{"compound": "Mg14AlBi intermetallic", "space_group": "P-6m2, hexagonal", "method": "PBEsol", "mean density of states in a window of roughly ±0.4 eV centred on EF [states/eV per atom]": 0.417}
{"compound": "GaScAl2O6", "space_group": "Pmma", "system": "Pmma order with 33% unlike pairs", "method": "LDA", "computed electronic band gap [eV]": 2.42}
{"compound": "Si3C", "space_group": "P-4m2, tetragonal", "method": "PBE", "cell volume per atom [Å3/atom]": 14.9}
{"compound": "BaCaZr2O6", "space_group": "I-42m", "method": "PBE", "harmonic average of the effective mass of holes over crystal directions [m0]": 1.329}
{"compound": "HfCrCN", "space_group": "P3m1, trigonal", "method": "PET-OMat-S (machine-learned potential)", "elastic stiffness coefficient c44 [GPa]": 163.1, "Poisson's ratio (Voigt–Reuss–Hill average)": 0.240, "longitudinal sound velocity vl (polycrystalline) [km s⁻¹]": 7.152, "transverse elastic wave velocity in the polycrystal [km s⁻¹]": 4.181, "Debye temperature (elastic) [K]": 637.4}
{"compound": "GeSi5N8", "space_group": "Pm, monoclinic", "system": "+1.5% equibiaxial strain in (001)", "method": "PBE+D3(BJ)", "effective mass of electrons [m0]": 0.51}
{"compound": "TiO", "space_group": "Fm-3m", "method": "SCAN", "remark": "doubtful: it includes the strain energy of another functional's geometry", "structural energy difference relative to the C2/m form [meV per atom]": 262.8}
{"compound": "magnesium zinc oxide (Mg2ZnO3)", "space_group": "C2/m, monoclinic", "system": "-2% equibiaxial strain in (001)", "method": "PBEsol", "effective mass of electrons [m0]": 0.31}
{"compound": "hafnium niobium oxide (Hf3NbO8)", "space_group": "Amm2, orthorhombic", "system": "+0.75% equibiaxial strain in (001)", "method": "WC", "cell volume per atom [Å3/atom]": 10.9}
{"compound": "calcium aluminum hafnium oxide (CaAl2HfO6)", "space_group": "Imm2, orthorhombic", "method": "LDA", "computed minimum vertical band gap [eV]": 4.081}
{"compound": "barium strontium hafnium oxide (BaSr2Hf3O9)", "space_group": "P4/mmm, tetragonal", "method": "AM05", "enthalpy of formation [eV per atom]": -3.54}
{"compound": "Si2CN4", "space_group": "Aea2", "system": "+2.4% biaxial strain in the (001) plane", "method": "PBEsol", "cell volume per atom [Å3/atom]": 13.9}
{"compound": "TaC", "space_group": "P63mc", "method": "PET-OMAD-S (machine-learned potential)", "cell volume per atom [Å3/atom]": 13.8, "measured": "TaC (Fm-3m): volume 11.04 Å³/atom (diffraction)"}
{"compound": "W3MoSi8", "space_group": "P2/m", "system": "-1.5% biaxial strain in the (010) plane", "method": "r2SCAN", "cell parameter a [Å]": 4.448, "b [Å]": 4.566, "c lattice constant [Å]": 7.733, "crystallographic density Dx [g cm⁻³]": 9.222, "mean nearest-neighbour distance [Å]": 2.553, "shortest Mo–neighbor distance in the first coordination shell [Å]": 2.570}
{"compound": "Ag4CuInSn2 intermetallic", "space_group": "Pm, monoclinic", "system": "-3% equibiaxial strain in (010)", "method": "r2SCAN", "remark": "doubtful", "strain energy [meV per atom]": 9.819}
{"compound": "PdCd3 intermetallic", "space_group": "Pm-3m, cubic", "method": "r²SCAN+rVV10", "cell volume per atom [Å3/atom]": 18.2}
{"compound": "CuPt-ordered InGaP2", "space_group": "R3m", "system": "-3.6% biaxial strain in the (10-10) plane, other dimensions held", "method": "PBE", "wavenumber of the lowest-lying optical phonon at the Brillouin zone centre (negative if imaginary) [cm^-1]": 54.39}
{"compound": "tetragonal BaTiO3", "system": "+1% [001] uniaxial strain, lateral dimensions fixed", "method": "HSE06", "computed electronic band gap [eV]": 3.30, "measured": "unstrained BaTiO3 (tetragonal, P4mm): band gap 3.3 eV"}
{"compound": "NiN6H12O4", "space_group": "C2/m, monoclinic", "system": "+3.6% uniaxial deformation along [010]", "method": "rev-vdW-DF2", "remark": "doubtful", "harmonic average of the effective mass of holes over crystal directions [m0]": 4.803}
{"compound": "zinc blende ZnS", "method": "PBEsol", "orientationally averaged electronic relative permittivity εr,∞": 6.063, "measured": "electronic permittivity 5.13 (cubic)"}
{"compound": "Ge3Si2C3", "space_group": "Pm, monoclinic", "system": "under biaxial strain of +2.4% in the (100) plane, other dimensions fixed", "method": "LDA", "mean density of states in a window of roughly ±0.2 eV centred on EF [states/eV per atom]": 0.036}
{"compound": "KMgP", "space_group": "P4/nmm", "system": "-4.5% biaxial strain in the (110) plane", "method": "r2SCAN", "strain energy [meV per atom]": 28.46, "avg. in-plane stress (+ = tension) [GPa]": -4.506}
{"compound": "oldhamite (CaS)", "system": "under biaxial strain of +1.5% in the (001) plane, other dimensions fixed", "method": "PBE", "mean nearest-neighbour distance [Å]": 2.854, "shortest Ca–neighbor distance in the first coordination shell [Å]": 2.854, "longest Ca bond length in the first coordination shell [Å]": 2.896}
{"compound": "CaMg2Bi2 intermetallic", "space_group": "P-3m1, trigonal", "system": "-0.5% equibiaxial strain in (0001)", "method": "PBE+D3(BJ)", "cell volume per atom [Å3/atom]": 29.3, "measured": "unstrained CaMg2Bi2 (P-3m1): volume 29.76 Å³/atom (diffraction)"}